First-principles data

## AlZr2N3 [Immm, #71]
MACE-MPA-0 (machine-learned potential) results
enthalpy of formation: -1.4 eV atom⁻¹

## Zn2PtHf [F-43m, #216]
DFT (r2SCAN) results
enthalpy of formation: -0.6 eV atom⁻¹

## Ta2ZrWGe2 [I4mm, #107]
r²SCAN-L results
enthalpy of formation: -0.2 eV atom⁻¹

## Zn4HfY3 [P4/mmm, #123]
MACE-MPA-0 (machine-learned potential) results
enthalpy of formation: -0.3 eV atom⁻¹

## SnMgF6 [R-3, #148]
DFT (r2SCAN) results
enthalpy of formation: -3.2 eV atom⁻¹

## La2AsSe [P4/mmm, #123]
DFT-LDA results
enthalpy of formation: -1.8 eV atom⁻¹

## SrHfPdAs2 [I-4m2]
DFT (PBEsol) results
enthalpy of formation: -1.0 eV atom⁻¹

## Li3SbSe2Te2 [Cmm2, #35]
DFT-LDA results
remark: doubtful: it includes the strain energy of another functional's geometry
enthalpy of formation: -0.5 eV atom⁻¹

## BiCsSeS [Cm, #8]
r²SCAN+D4 results
remark: doubtful: it includes the strain energy of another functional's geometry
enthalpy of formation: -0.9 eV atom⁻¹

## Cu3Zr2Si [R-3m, #166]
N12 results
remark: doubtful
enthalpy of formation: -0.4 eV atom⁻¹

## AlGaSe2 [Pnma, #62]
PET-OMat-S (machine-learned potential) results
enthalpy of formation: -0.6 eV atom⁻¹

## MgSr5S6 [C2/m, #12]
DFT (r2SCAN) results
enthalpy of formation: -2.3 eV atom⁻¹

## Mo2RuAg [P4mm]
PET-OMAD-S (machine-learned potential) results
enthalpy of formation: 0.4 eV atom⁻¹

## Ti7Cr [Cmmm]
SevenNet-0 (machine-learned potential) results
enthalpy of formation: 0.0 eV atom⁻¹

## Al2Se3 [Cc]
DFT (r2SCAN) results
enthalpy of formation: -1.0 eV atom⁻¹
measured: formation enthalpy = -569 kJ/mol (298 K, thermochemical tables)

## Ga3AlAg6Eu2 [P-6m2, #187]
DFT (PBEsol) results
enthalpy of formation: -0.3 eV atom⁻¹

## HgZn3S2Te2 [P3m1]
DFT (r2SCAN) results
enthalpy of formation: -0.5 eV atom⁻¹

## Bi2Hg2RbCs [P4mm, #99]
DFT (r2SCAN) results
enthalpy of formation: -0.3 eV atom⁻¹

## AlWO4 [C2/m, #12]
hybrid DFT (HSE06) results
enthalpy of formation: -2.5 eV atom⁻¹

## rock salt HgO [Fm-3m, #225]
RPA@r²SCAN results
enthalpy of formation: -0.3 eV atom⁻¹
measured: HgO (yellow, orthorhombic, Pnma): formation enthalpy = -90.83 kJ/mol (298 K)

## In2Rh [I4/mcm, #140]
DFT (r2SCAN) results
remark: doubtful
enthalpy of formation: -0.4 eV atom⁻¹

## scheelite-type WPbO4
hybrid DFT (HSE06) results
enthalpy of formation: -1.9 eV atom⁻¹
measured: formation enthalpy = -1121 kJ/mol, or -1.937 eV/atom (298 K, Kubaschewski's thermochemical tables)

## Nb3HfS6Te2 [P3m1, #156]
r²SCAN+D3(BJ) results
enthalpy of formation: -1.2 eV atom⁻¹

## NbHf3CN3 [Immm, #71]
hybrid DFT (HSE06) results
remark: doubtful: it includes the strain energy of another functional's geometry
enthalpy of formation: -1.5 eV atom⁻¹

## CrPbInF6 [P3, #143]
r²SCAN+rVV10 results
enthalpy of formation: -2.6 eV atom⁻¹

## CuMgTeF [P4/nmm, #129]
DFT-LDA results
enthalpy of formation: -1.5 eV atom⁻¹

## Zn3AuLa [I4mm, #107]
optB86b-vdW results
remark: doubtful: it includes the strain energy of another functional's geometry
enthalpy of formation: -0.5 eV atom⁻¹

## InPtMg2Sr [I4mm, #107]
DFT (PBEsol) results
enthalpy of formation: -0.5 eV atom⁻¹

## ZnBeS2 [Pmn21, #31]
DFT (PBEsol) results
enthalpy of formation: -0.9 eV atom⁻¹

## CdBe4Te5 [I-4m2, #119]
PET-OMat-S (machine-learned potential) results
enthalpy of formation: -0.4 eV atom⁻¹

## ScFrTe2 [P63/mmc, #194]
hybrid DFT (HSE06) results
enthalpy of formation: -1.4 eV atom⁻¹

## ZnCd6Se3Te4 [R3m, #160]
DFT (PBEsol) results
enthalpy of formation: -0.5 eV atom⁻¹